| Crystal | Space group | Case | Functional | Remark | Result | lab value |
|---|---|---|---|---|---|---|
| NiAs-type SnIr | P6_3/mmc | at 6 GPa | optB86b-vdW | - | volume 18.9 Å³/atom | SnIr (P63/mmc) at ambient pressure: volume 19.05 Å³/atom (diffraction) |
| alpha-cristobalite germanium oxide | P4_12_12 | - | r2SCAN+D3(BJ)-ATM | - | static permittivity 5.4 | GeO2 (P42/mnm): static permittivity 14.5 (single crystal, in the basal plane, infrared reflectance) |
| Ag5Ti | P4/mmm | - | PET-OMat-S (machine-learned potential) | - | energy of formation 0.01 eV/atom | - |
| ZnRhIrTa | I-4m2 | -0.75% uniaxial strain along [001] | GGA-PBEsol | - | density of states within about 0.2 eV of the Fermi level 0.286 states/eV per atom; mean Fermi velocity 7.127 10⁵ m/s; energy relative to the unstrained cell 0.339 meV/atom; uniaxial stress, positive in tension -1.285 GPa | - |
| Ba2La2NaAgS6 | Amm2 | - | AM05 | - | mean electron mass 0.75 m_e | - |
| AuNbBaAs2 | I-4m2 | - | MACE-MPA-0 (machine-learned potential) | - | volume 24.5 Å³/atom | - |
| elemental silicon-III | - | -2% biaxial strain in the (001) plane | r²SCAN | metallic, and in good metals electrons carry most of the heat; the lattice part leaves out scattering by electrons, so may be too high | lowest optical phonon at the zone centre (negative if imaginary) 170.7 cm⁻¹; mean lattice thermal conductivity at 300 K 28.74 W/(m K); mean lattice thermal conductivity at 300 K with a single isotope of each element 29.53 W/(m K) | unstrained Si (Ia-3): thermal conductivity 20 W/(m K) (polycrystal, 300 K, measured total) |
| Hg2Cd3SeTe4 | R3m | -2.4% biaxial strain in the (10-10) plane | HSE | - | computed band gap 0.60 eV | - |
| InBiF4 | C2/c | on the lattice of LuInF4 | r²SCAN | - | mean distance to the nearest neighbour 2.280 Å; mean distance from the Bi site to its 6 nearest neighbours 2.262 Å | - |
| ordered ScSe0.5S0.5 | R-3m | - | r²SCAN | - | energy of formation -2.01 eV/atom | - |
| 3R-MoS2 | R3m | - | rVV10 | - | volume 18.5 Å³/atom | volume 17.68 Å³/atom (diffraction) |
| K2Mg3SiP4 | C222 | - | r²SCAN | - | hole mass (harmonic mean over directions) 0.897 m_e | - |
| In2GaTeSe2 | P3m1 | +0.8% uniaxial strain along [11-20] | PET-OMAD-S+D3(BJ) (machine-learned potential) | - | volume 27.6 Å³/atom | - |
| Al3In2As3P2 | Imm2 | - | PET-OMat-S (machine-learned potential) | - | volume 24.6 Å³/atom | - |
| BaSr5SSe3Te2 | Cm | -2.4% uniaxial strain along [100] | SOGGA | - | volume 31.4 Å³/atom | - |
| Li3NaCl2I2 | C2 | - | r2SCAN+D3(BJ) | doubtful: it includes the strain energy of another functional's geometry | energy of mixing from Li2ClI and Na2ClI in the I-42d structure 0.147 meV/atom | - |
| ZrSnCl6 | R-3 | - | DFT-LDA | - | elastic constant C33 40.38 GPa; elastic constant C44 18.02 GPa; Poisson's ratio (Hill average) 0.299; longitudinal speed of sound in a polycrystal 3.532 km/s; transverse speed of sound in a polycrystal 1.890 km/s; elastic Debye temperature 214.1 K | - |
| Bi2SnGaZnSb | Imm2 | - | GGA-PBEsol | - | volume 32.3 Å³/atom | - |
| Sn4Si3GeSe12 | P1 | - | DFT-LDA | - | hole mass (harmonic mean over directions) 0.706 m_e | - |
| KHI2 | R-3m | - | r²SCAN | - | computed band gap 4.39 eV | - |
| Ga2InCd3P3Se3 | Cm | - | GGA-PBEsol | - | mean electron mass 0.06 m_e | - |
| Pd3Ir | I4/mmm | - | r²SCAN | - | density 14.51 g/cm³; mean distance to the nearest neighbour 2.738 Å; lattice constant a 3.906 Å; lattice constant c 7.674 Å; mean distance from the Pd site to its 12 nearest neighbours 2.746 Å | - |
| Cu2PtSc | P4/mmm | at 10 GPa | r²SCAN | - | density of states within about 0.2 eV of the Fermi level 0.583 states/eV per atom; mean Fermi velocity 4.377 10⁵ m/s | - |
| Cu2SbTe | P-6m2 | - | MACE-MPA-0 (machine-learned potential) | - | shear modulus (Hill average) 14.87 GPa; Young's modulus (Hill average) 41.54 GPa; elastic constant C11 91.29 GPa; elastic constant C12 65.12 GPa; elastic constant C13 53.16 GPa; elastic constant C33 84.61 GPa | - |
| CuPtLaCa | P3m1 | - | PET-OMat-S (machine-learned potential) | - | bulk modulus 59 GPa | - |
| Ca2Sr2IBr7 | Cm | - | MACE-MPA-0+D3(BJ) (machine-learned potential) | - | bulk modulus 14 GPa | - |
| Hf2ZrTiN2 | Amm2 | - | OFR2 | - | energy of formation -1.41 eV/atom | - |
| ZnPbTe2 | P-4m2 | - | HSE | - | volume 37.2 Å³/atom | - |
| ZnMg2O3 | P3m1 | at 12 GPa | DFT-LDA | - | volume 10.2 Å³/atom | - |
| K2NiF4-type calcium orthosilicate | I4/mmm | +3% biaxial strain in the (100) plane | HSE | - | computed smallest direct gap 6.834 eV; energy relative to the unstrained cell 17.53 meV/atom; mean in-plane stress, positive in tension 8.633 GPa | - |
| NaMgCuF6 | P312 | - | SCAN | - | net moment 0.22 μB/atom | - |
| Mn7Co | Fm-3m | - | GGA-PBEsol | without LO-TO splitting | top optical phonon 295 cm-1 | - |